When ZrTiS4 (P-1) is calculated with r2SCAN+D3(BJ), the average volume per atom is 20.9 A^3/atom. We ran Stillinger-Weber (force field) on HgTe (Cm) and found that its average volume per atom is 33.7 A^3/atom. In the lab, HgTe (F-43m) shows a volume of 34.01 Å³/atom (diffraction). We ran rVV10 on ZrW2O8 (P-3m1) and found that its average volume per atom is 16.1 A^3/atom. When ZrW2O8 (P213) is measured, the volume is 17.44 Å³/atom (diffraction). When BaSrMg10Ni4 (C2/m) is calculated with PET-OMat-S (machine-learned potential), the average volume per atom is 22.2 A^3/atom. When TiIrCo (P63/mmc) is calculated with SevenNet-0 (machine-learned potential), the average volume per atom is 13.1 A^3/atom. We ran DFT-r2SCAN on SrMnZrN3 (P2_1/m) (remark: doubtful) and found that its average volume per atom is 14.9 A^3/atom. We ran DFT-PBEsol on HfTiSn (P63/mmc) and found that its average volume per atom is 19.5 A^3/atom. When Ba3Hf3AsP5 (Cm) is calculated with DFT-r2SCAN, the average volume per atom is 24.9 A^3/atom. When Ti4Ir4Si3Ge (Pm) is calculated with DFT-r2SCAN, the average volume per atom is 14.7 A^3/atom. When Li2Ti2Pt2AlGa (P4mm) is calculated with DFT-r2SCAN, the average volume per atom is 15.0 A^3/atom. We ran MACE-MPA-0+D3(BJ) (machine-learned potential) on Sn6Se11S (Cm) and found that its average volume per atom is 25.5 A^3/atom. When LaNb2Al4 (I4/mmm) is calculated with r2SCAN+SOC, the average volume per atom is 19.4 A^3/atom. We ran DFT-r2SCAN on La2Ir2AlGa2 (Cm) and found that its average volume per atom is 20.8 A^3/atom. When Al2Te3 (I4_1md) is calculated with DFT-PBEsol, the average volume per atom is 34.6 A^3/atom. When Ti3Br2Cl4 (P1) is calculated with r2SCAN+D3(BJ), the average volume per atom is 20.3 A^3/atom. We ran PET-OMat-S+D3(BJ) (machine-learned potential) on Sr2UCu2S5 (C2/m) and found that its average volume per atom is 20.7 A^3/atom.